Calculated properties

hollandite titanium(IV) oxide
functional: r2SCAN
cell volume per atom: 12.8 A^3/atom
lab value: TiO2 (P42/mnm): volume = 10.41 Å³/atom (diffraction)

CsCu3TiTe4 (P21/m), temperature: 300
functional: Boltzmann equation in PET-MAD, on a structure that the potential relaxed and DFT didn't
isotropic average of the lattice thermal conductivity κl at 300 K from MLP-based BTE calculations: 0.48 W m⁻¹ K⁻¹
maximum directional lattice thermal conductivity κ_lat at T = 300 K (BTE with MLIP force constants): 0.71 W m⁻¹ K⁻¹
lattice contribution to the thermal conductivity at 300 K, minimized over direction (Boltzmann equation, ML interatomic potential): 0.24 W m⁻¹ K⁻¹
highest-to-lowest directional ratio of lattice thermal conductivity κl at 300 K obtained by solving the BTE with a machine learning potential (MLP): 2.91
directionally averaged lattice thermal conductivity κL of the isotopically pure crystal at 300 K from the phonon BTE with an ML potential: 0.49 W m⁻¹ K⁻¹
average phonon linewidth-to-frequency ratio at 300 K from the Boltzmann transport equation with a machine-learned interatomic potential: 5.3 %

NaCaNi₂N₂ (P4̄m2)
functional: phonons alone in r2SCAN, at 300 K
r2SCAN electron mean free path at 300 K: 40.9 nm

Na2Ag2Sn (R-3m)
functional: r2SCAN
total magnetic moment per atom: 0.00 Bohr magnetons per atom

RbSb(PF₆)F₃ (R3m)
functional: r2SCAN
total magnetic moment per atom: 0.00 Bohr magnetons per atom

wulfenite (lead molybdenum oxide)
functional: r2SCAN
static relative permittivity: 28.4
lab value: static permittivity = 40.6 (along c, 297.5 K)

Ba(SCN)Cl (P21/m)
functional: HSE06
total magnetic moment per atom: 0.00 Bohr magnetons per atom

LiLuAu₂ (Fm3̄m)
functional: r2SCAN
density: 12.65 g/cc
ΔE vs. competing phases: 24 meV atom⁻¹
atomisation energy per atom: 3.92 eV/atom
density of states at the Fermi level: 0.61 per eV per atom

Cs₃Cu₃P₂ (R3̄m)
functional: r2SCAN+rVV10
density: 4.84 g/cc
ΔE vs. competing phases: -30 meV atom⁻¹
atomisation energy per atom: 3.12 eV/atom

beta-cadmium dihydroxide
functional: r2SCAN+rVV10, averaged at 300 K
average hole effective mass: 1.20 m0

Cu₃Zr₅Te₁₂ (P2/m)
functional: r2SCAN
net transport spin polarization along the majority-spin direction: 0.0 %
smallest principal value of the plasma frequency tensor: 0.11 eV
largest principal value of the plasma frequency tensor: 2.00 eV
resistivity × mean free path (ρλ): 88.4 10⁻¹⁶ Ω m²
best-axis resistivity scaling figure of merit ρ0 × λ: 56.3 10⁻¹⁶ Ω m²
root-mean-square Fermi speed ⟨v_F²⟩^(1/2): 3.98 10⁵ m/s

Ta2MoH2 (I-4m2)
functional: r2SCAN
calculated VBM–CBM gap: 0.00 eV